[DFT (r2SCAN)] Sc3Mg4Al (I4/mmm): ΔHf = -0.05 eV atom⁻¹
[r2SCAN+rVV10] rhombohedral Ga3O3(PO4) (R3m): ΔHf = -2.26 eV atom⁻¹
[r2SCANh] BeSnAsP (Cc): ΔHf = -0.28 eV atom⁻¹
[r2SCAN+rVV10] orthorhombic AuSbS (Pnma): ΔHf = 0.05 eV atom⁻¹
[DFT (r2SCAN)] tetragonal Ag6GeO4(SO4) (I41/amd): ΔHf = -0.86 eV atom⁻¹
[DFT (r2SCAN)] monoclinic Pb2MoO5 (C2/m): ΔHf = -1.80 eV atom⁻¹ [experiment: formation enthalpy -1274 kJ/mol (298.15 K, solution calorimetry)]
[r2SCAN+rVV10] hexagonal TaRhGa (P63/mmc): ΔHf = -0.57 eV atom⁻¹
[DFT (r2SCAN)] orthorhombic Ho2NiSi (Amm2): ΔHf = -0.68 eV atom⁻¹